Simulation summary

- K6Au2IBr3 (C2): PET-MAD-S 1.6+D3(BJ) (machine-learned potential) volume 36.4 Å³/atom
- BaMgPt2Si (I-4m2): SCAN volume 20.9 Å³/atom
- AuCu3Li4 (P4/mmm): DFT (r2SCAN) volume 13.2 Å³/atom
- θ-aluminum oxide, -0.5% uniaxial strain parallel to [010]: SevenNet-0 (machine-learned potential) volume 9.6 Å³/atom [lab value: unstrained Al2O3 (C2/m): volume 9.37 Å³/atom (diffraction)]
- aluminium niobate (AlNbO4) (P2/c): PET-MAD-S 1.6 (machine-learned potential) volume 10.0 Å³/atom
- LaNi3Zn2 (Cmmm): hybrid DFT (HSE06) volume 15.5 Å³/atom
- La2Rh (Pnnm): hybrid DFT (HSE06) volume 33.1 Å³/atom
- AuCu2SbS4 (I-42m): PET-MAD-S 1.6 (machine-learned potential) volume 20.6 Å³/atom
- Sr4Se3S (Pm-3m): WC volume 29.2 Å³/atom
- Hf4Al2CN (P-3m1): DFT (PBEsol) volume 15.8 Å³/atom
- CrRh4CuGa2 (P4/mmm): PET-OMat-S (machine-learned potential) volume 13.6 Å³/atom
- MnZnSn2O6 (R3): HISS volume 11.5 Å³/atom
- B4AlSb3As2 (Imm2): PET-MAD-S 1.6 (machine-learned potential) volume 18.0 Å³/atom
- Hf2S2SeTe (P3m1): rVV10 volume 25.6 Å³/atom
- Hf2CoPdGe2 (P3m1): r2SCAN+rVV10 volume 16.2 Å³/atom
- ScAl2CNO (R-3m), -3% uniaxial strain along [11-20]: hybrid DFT (HSE06) volume 10.9 Å³/atom